DFT results

| formula | symmetry | case | expt. | functional | remark | result |
|---|---|---|---|---|---|---|
| trigonal CdHgZnTe3 | P3m1, no. 156 | - | - | HSE06@PBE | - | computed largest energy gap near the Fermi level 0.911 eV; computed gap between the highest occupied and lowest unoccupied levels 0.911 eV |
| trigonal Ti2Sn2AsSe7 | P3m1, no. 156 | intermediate defect pair | - | PET-MAD-S 1.6 (machine-learned potential) | doubtful: it includes the strain energy of another functional's geometry | pair interaction energy (negative = attractive) -0.057 eV |
| FeCo2PtNi4 | P-4m2 | neutral Pt-on-Fe antisite, 32-atom cell, from the pure elements | - | r²SCAN+rVV10 | doubtful: it includes the strain energy of another functional's geometry | formation energy E_f 0.22 eV |
| delta-GaSe | P63mc | - | GaSe (P63mc): hole mass 1.17 m_e (film, 3 layers, in the basal plane, room-temperature ARPES) | r²SCAN+D3(BJ) | - | m_h* (harmonic average over directions) 0.309 m₀ |
| α-niobium subcarbide(100) surface | Pnma, no. 62 | d_slab = 10.9 Å | - | DFT-PBEsol | - | surface energy σ 3.42 J/m² |
| BiSbTe3 | - | Se_Te center (next to 2 Bi and 1 Sb) in a sheet, 1 of 12 replaced | - | DFT-PBEsol | doubtful | ionization potential (IP) 5.35 eV |
| WMoSi4 | P4/mmm | (110) surface, 9.0 Å film | - | DFT-r2SCAN | - | computed band gap 0.00 eV |
| η-AuSn4(001) surface | Ccce, no. 68 | d_slab = 9.8 Å | - | optB88-vdW | doubtful: it includes the strain energy of another functional's geometry | surface energy σ 0.48 J/m² |